{"formula": "hexagonal tantalum phosphide", "sg": "P-62m, no. 189", "xc": "PET-MAD-S 1.6 (machine-learned potential)", "compression modulus [GPa]": 143, "measured": "TaP (I41md): bulk modulus = 225 GPa (synchrotron XRD in a diamond anvil cell)"}
{"formula": "B1 indium nitride", "xc": "LDA", "compression modulus [GPa]": 183, "measured": "bulk modulus = 170 GPa (rocksalt)"}
{"formula": "RhCoPtAl3", "sg": "P4mm", "xc": "PET-OMat-S (machine-learned potential)", "compression modulus [GPa]": 178}
{"formula": "c-boron phosphide", "xc": "rev-vdW-DF2", "compression modulus [GPa]": 163, "measured": "bulk modulus = 169 GPa"}
{"formula": "ZnTlScO4", "sg": "R3m", "xc": "SevenNet-l3i5+D3(BJ) (machine-learned potential)", "compression modulus [GPa]": 135}
{"formula": "tetragonal Ge1 Si1 Sn2", "sg": "P-4m2, no. 115", "xc": "PBEsol", "compression modulus [GPa]": 57}
{"formula": "hexagonal Sn2 W1", "sg": "P6_422, no. 181", "xc": "PBE", "compression modulus [GPa]": 130}
{"formula": "trigonal Be1 Hg1 S2", "sg": "P3m1, no. 156", "xc": "PET-OMat-S (machine-learned potential)", "compression modulus [GPa]": 63}
{"formula": "cubic Ge1 Pb1", "sg": "F-43m, no. 216", "case": "on the lattice of SnGe", "xc": "rev-vdW-DF2", "compression modulus [GPa]": 57}
{"formula": "monoclinic Ag2 Cu3 Ni1 Sn2", "sg": "Pm, no. 6", "xc": "PET-OMat-S (machine-learned potential)", "compression modulus [GPa]": 96}
{"formula": "LiAg2Al", "sg": "Fm-3m", "xc": "PBEsol", "compression modulus [GPa]": 87}
{"formula": "tetragonal As1 Bi2 O8 V1", "sg": "I-4, no. 82", "xc": "PET-OMat-S (machine-learned potential)", "compression modulus [GPa]": 129}
{"formula": "rhombohedral Ag5 Al1 Y2", "sg": "R-3m, no. 166", "xc": "PET-OMat-S (machine-learned potential)", "compression modulus [GPa]": 76}
{"formula": "CsHg4As3", "sg": "P4/mmm", "xc": "PET-MAD-S 1.6 (machine-learned potential)", "remark": "doubtful: it relaxed to a cell whose proportions differ from the given one's by over 8%", "compression modulus [GPa]": 24}
{"formula": "monoclinic Pb6 Se1 Te5", "sg": "C2/m, no. 12", "xc": "GFN1-xTB (tight binding)", "compression modulus [GPa]": 95}
{"formula": "cubic scandium phosphide", "sg": "Fm-3m, no. 225", "xc": "PET-OMat-S (machine-learned potential)", "compression modulus [GPa]": 91}
{"formula": "monoclinic Cd2 Mg1 O4 Zn1", "sg": "Pm, no. 6", "xc": "MACE-MPA-0 (machine-learned potential)", "compression modulus [GPa]": 97}
{"formula": "orthorhombic Ba1 O6 Pb1 Sn2", "sg": "Amm2, no. 38", "xc": "MACE-MPA-0 (machine-learned potential)", "compression modulus [GPa]": 116}
{"formula": "rhombohedral Cd2 S1 Te1", "sg": "R3m, no. 160", "xc": "Stillinger-Weber (force field)", "compression modulus [GPa]": 49}
{"formula": "Cu3Au-type Ag3Au", "case": "on the lattice of Ag3In", "xc": "LDA", "compression modulus [GPa]": 108}
{"formula": "osbornite (titanium nitride)", "xc": "PET-MAD-S 1.6 (machine-learned potential)", "compression modulus [GPa]": 252, "measured": "bulk modulus = 318 GPa (rock-salt)"}
{"formula": "trigonal Cd1 Te2 Zn1", "sg": "P3m1, no. 156", "xc": "PBE", "compression modulus [GPa]": 38}
{"formula": "tetragonal Co1 Ru2 W1", "sg": "P4/mmm, no. 123", "xc": "MACE-MPA-0 (machine-learned potential)", "compression modulus [GPa]": 312}
{"formula": "Co4NiSi10", "sg": "I4/m", "xc": "PET-OMat-S (machine-learned potential)", "compression modulus [GPa]": 163}